Simulation summary

Task: estimate the r2SCAN result for ZnSnSb2 (I-42d) (at 4 GPa).
Answer: volume 29.4 Å³/atom

Task: estimate the r2SCAN result for Nb₂AsP (#7) (uniaxial strain ε = -0.5% along [100]).
Answer: energy relative to the unstrained cell 0.499 meV/atom and uniaxial stress, positive in tension -1.792 GPa

Q: What does SevenNet-0 (machine-learned potential) give for SnSi7 (P-4m2) (on the lattice of GeSi7)?
A: The bulk modulus is 103 GPa.

Q: What does r2SCAN give for FeCr2Se4 (C2/m) (+3% biaxial strain in the (010) plane)?
A: The volume is 16.6 Å³/atom.

Task: estimate the PBEsol result for MgCdTe₂ (#156) (remark: without LO-TO splitting).
Answer: highest zone-center phonon frequency 272 cm-1

Q: What does LDA give for InGaN₂ (#156) (under biaxial strain of +1.5% in the (0001) plane)?
A: The lattice constant a is 3.374 Å, the lattice constant c is 5.410 Å, the density is 6.618 g/cm³, the mean distance to the nearest neighbour is 1.987 Å, the shortest distance from In to its first shell of neighbours is 2.097 Å and the longest distance from In to its first shell of neighbours is 2.158 Å.

Q: What does HSE03 give for SrPbTi₂O₆ (#107)?
A: The calculated smallest direct gap is 3.247 eV.

Task: estimate the PBE0@PBE result for HgZnS2 (P3m1) (at 1 GPa).
Answer: calculated band gap 1.94 eV

Q: What does PBEsol give for TiHf₃C₃N (#160) (ε_biax = +1% in the (0001) plane, all other strains zero)?
A: The density of states within about 0.2 eV of the Fermi level is 0.195 states/eV per atom, the energy relative to the unstrained cell is 4.433 meV/atom and the mean in-plane stress, positive in tension is 6.204 GPa.

Q: What does MACE-MPA-0 (machine-learned potential) give for nickeline (NiAs) (P63/mmc) (at 5 GPa)?
A: The volume is 14.1 Å³/atom.
When NiAs (P63/mmc) at ambient pressure is measured, the volume is 14.07 Å³/atom (diffraction).

Task: estimate the PBEsol result for Sr₂LaNbO₆ (#25).
Answer: lattice constant a 3.993 Å, lattice constant b 7.832 Å, lattice constant c 5.472 Å, density 4.882 g/cm³, mean distance to the nearest neighbour 2.089 Å and shortest distance from O to its first shell of neighbours 1.835 Å

Q: What does PET-OMAD-S (machine-learned potential) give for YNbO₄ (#14) (under biaxial strain of -0.5% in the (100) plane)?
A: The volume is 12.9 Å³/atom.
As measured, unstrained YNbO4 (C2/c) has a volume of 12.36 Å³/atom (diffraction).

Q: What does PET-OMat-S (machine-learned potential) give for GeSi₇C₈ (#156)?
A: The shear modulus (Hill average) is 178.4 GPa, the Young's modulus (Hill average) is 414.8 GPa, the elastic constant C11 is 466.0 GPa, the elastic constant C12 is 99.97 GPa, the elastic constant C13 is 48.37 GPa and the elastic constant C33 is 519.3 GPa.

Q: What does LDA give for V₃S₄Se₂ (#164) (uniaxial strain ε = +1% along [112̄0]) (remark: doubtful)?
A: The density of states within about 0.2 eV of the Fermi level is 0.776 states/eV per atom.

Task: estimate the GW (G0W0 from PBE) result for BeZnO₂ (#156).
Answer: calculated smallest direct gap 4.051 eV

Task: estimate the SevenNet-0+D3(BJ) (machine-learned potential) result for WSSe (#187).
Answer: volume 18.8 Å³/atom

Q: What does PBE give for HfTa₂C₃ (#11) (remark: doubtful: it includes the strain energy of another functional's geometry)?
A: The formation energy is -0.80 eV/atom.

Task: estimate the PBE result for HfMoO₅ (#107).
Answer: volume 19.5 Å³/atom

Task: estimate the PBE result for GdYO₂ (#160) (under biaxial strain of +2% in the (0001) plane).
Answer: net magnetic moment 2.12 μB/atom

Task: estimate the PBE result for Lu2NiGa8 (P4/mmm).
Answer: largest spin moment on one atom 0.000 μB

Q: What does PW91 give for Al₂O₃ (#160) (uniaxial strain ε = +2.4% along [0001])?
A: The hole mass (harmonic mean over directions) is 0.766 m_e, the energy relative to the unstrained cell is 5.383 meV/atom and the uniaxial stress, positive in tension is 7.933 GPa.

Q: What does MACE-MPA-0 (machine-learned potential) give for SnGe₂O₆ (#5) (P1 chemical order, 33% hetero-pairs)?
A: The volume is 15.7 Å³/atom.

Q: What does PBEsol give for B20-type MnGe (under biaxial strain of -0.75% in the (001) plane)?
A: The spin polarisation near the Fermi level is 6.75 %, the largest spin moment on one atom is 1.943 μB, the energy relative to the unstrained cell is 1.772 meV/atom and the mean in-plane stress, positive in tension is -2.420 GPa.
Measurements on unstrained MnGe (B20, P213) find an ordered moment of 1.81 μB (for Mn, neutron powder diffraction).

Q: What does HSE06@PBE give for Mg₂ZnO₃ (#164) (uniaxial strain ε = -2% along [0001])?
A: The calculated band gap is 5.11 eV.

Task: estimate the LDA result for Ca2STe (P-6m2).
Answer: static dielectric constant 12.0

Q: What does GFN1-xTB (tight binding) give for Pb₆MgZnSe₈ (#10)?
A: The bulk modulus is 77 GPa.

Task: estimate the WC result for Fe₂PtNi (#10) (+3% strain along the [010] axis, no transverse cell relaxation).
Answer: density of states within about 0.2 eV of the Fermi level 0.991 states/eV per atom, spin polarisation near the Fermi level -64.93 % and largest spin moment on one atom 2.902 μB

Q: What does PET-OMAD-S+D3(BJ) (machine-learned potential) give for GaAl₆SbAs₆ (#44)?
A: The formation energy is -0.29 eV/atom.

Q: What does PBE+D2 give for Mg₂SnSiN₄ (#82) (at 8 GPa)?
A: The calculated band gap is 2.45 eV.

Task: estimate the PBEsol result for β-MnB (at 1.5 GPa).
Answer: lattice constant a 5.354 Å, lattice constant b 2.957 Å, lattice constant c 4.066 Å, density 6.784 g/cm³, mean distance to the nearest neighbour 1.966 Å and shortest distance from B to its first shell of neighbours 1.796 Å
In the lab, MnB (Pnma) shows a = 5.56, b = 2.977, c = 4.145 Å (diffraction, on the paper's own axes). In the lab, MnB (orthorhombic, Pnma) at ambient pressure shows a density of 6.45 g/cm³.

Q: What does PBEsol give for Ta₂AlC MAX phase (#194)?
A: The volume is 14.1 Å³/atom.

Q: What does LDA give for BiI (#221)?
A: The volume is 30.4 Å³/atom.
In the lab, BiI (C2/m) shows a volume of 39.78 Å³/atom (diffraction).